Compound & Symmetry & Case & Functional & Remark & Result & experiment \\
\hline
intermetallic ThAu$_{2}$ & P6/mmm & at 3 GPa & DFT-PBEsol & - & incompressibility 137 GPa & - \\
InGaS2 & P4/mmm & - & PW91 & - & V/N 21.1 Å^3/atom & - \\
LuF3 & P-3m1 & - & SevenNet-0 (machine-learned potential) & - & lowest zone-centre optic mode frequency (negative when imaginary) 138.0 cm⁻¹ & - \\
ordered In$_{0.5}$Al$_{0.5}$N & Pmn2$_{1}$ & +3% biaxial strain in the (001) plane & DFT-HSE06 & - & calculated band gap 1.97 eV & In0.5Al0.5N (alloy, wurtzite, P63mc): optical gap = 2.56 eV (film, sputtered on sapphire, degenerate n-type 10^20-10^21 cm-3, Burstein-Moss shifted) \\
intermetallic TaCoAl$_{2}$ & I4/mmm & - & PET-OMat-S (machine-learned potential) & not the ground state & ΔE$_{f}$ -0.09 eV atom⁻¹ & - \\
InAlSb2 & P-4m2 & - & DFT-PBE & - & calculated band gap 0.55 eV & - \\
Cu2MnN2 & P-3m1 & - & DFT-PBEsol & - & net magnetic moment μ 0.55 μ_B/atom & - \\
GaPO$_{4}$ & I$\bar{4}$ & - & DFT-r2SCAN & - & calculated smallest direct gap 5.839 eV & GaPO4 (P3121): band gap = 7.1 eV \\